First-principles data

crystal & space group & system & experimental value & functional & remark & result \\
\hline
CsCuS6 & P-1 & - & - & DFT-PBEsol & - & unit-cell parameter a 7.104 Å; length of lattice vector b 10.753 Å; unit cell dimension c 11.078 Å; unit cell angle ∠(b, c) 74.98 deg; lattice parameter β 85.91 deg; lattice angle γ 77.51 deg \\
zinc phosphorus trisulfide (Zn2P2S6) & C2/m & on the r2SCAN+rVV10 structure & optical gap 3.4 eV & mTASK & - & computed band-gap energy 3.56 eV \\
Tb4GaSbS9 & Aea2 & - & a = 13.53, b = 13.85, c = 14.05 Å (293 K, diffraction, on the paper's own axes) & DFT-PBEsol & - & unit-cell parameter a 13.386 Å; length of lattice vector b 13.654 Å; unit cell dimension c 13.960 Å \\
BaMnF4 & Cmc21 & - & volume 16.13 Å³/atom (296 K, diffraction) & PBEsol, at 300 K with vibrations, on the crystal relaxed again in that & - & average volume per atom 15.8 Å3/atom \\
cubic scandium oxide & - & - & volume 11.92 Å³/atom (diffraction) & vdW-DF3-opt2 & - & average volume per atom 11.9 Å3/atom \\
wurtz-stannite copper zinc silicon sulfide & - & - & - & DFT (r2SCAN) & - & ΔEf -0.68 eV per atom \\
Fe2Ge3 & P-4c2 & - & a = 5.585, c = 8.94 Å & DFT (r2SCAN) & - & unit-cell parameter a 5.570 Å \\
olivine lithium iron phosphate & - & - & a = 10.336, b = 6.006, c = 4.693 Å (293 K, diffraction, on the paper's own axes) & PBE0 & - & unit-cell parameter a 10.338 Å; length of lattice vector b 6.002 Å; unit cell dimension c 4.688 Å \\
alpha-diniobium carbide & Pnma & - & Nb2C (α, orthorhombic): formation enthalpy -191.5 kJ/mol & DFT (LDA) & - & ΔEf -0.55 eV per atom \\
cobalt carbonate (CoCO3) & R-3c & - & bulk modulus 125 GPa (calcite structure, powder, 300 K, high-pressure energy-dispersive XRD) & r²SCAN, Reuss's bound, as under hydrostatic pressure & - & compression modulus 130 GPa \\
epsilon-tellurium tetraiodide & - & - & TeI4 (phase not stated): formation enthalpy -45.18 kJ/mol (298.15 K, vapour pressure) & B3LYP & it relaxed far from the starting structure & ΔEf -0.11 eV per atom \\
rock salt potassium chloride & Fm-3m & - & static permittivity 4.49 (4.2 K) & r²SCAN+D4 & - & εs 4.6 \\
wurtzite cadmium selenide & - & - & a = 4.3, c = 7.002 Å (wurtzite) & AM05 & - & unit-cell parameter a 4.318 Å; unit cell dimension c 7.044 Å \\
garnet-type Co3Al2Si3O12 & - & - & - & PBE+D3 & D3 may have made this false & ΔEf -2.20 eV per atom \\
Ba2CuTeO6 & C2/m & on the r2SCAN structure & - & r²SCANh & - & computed minimum direct energy gap 2.71 eV \\
β-cadmium diphosphide & P43212 & - & volume 23.04 Å³/atom (diffraction) & r²SCAN+rVV10 & - & average volume per atom 23.1 Å3/atom \\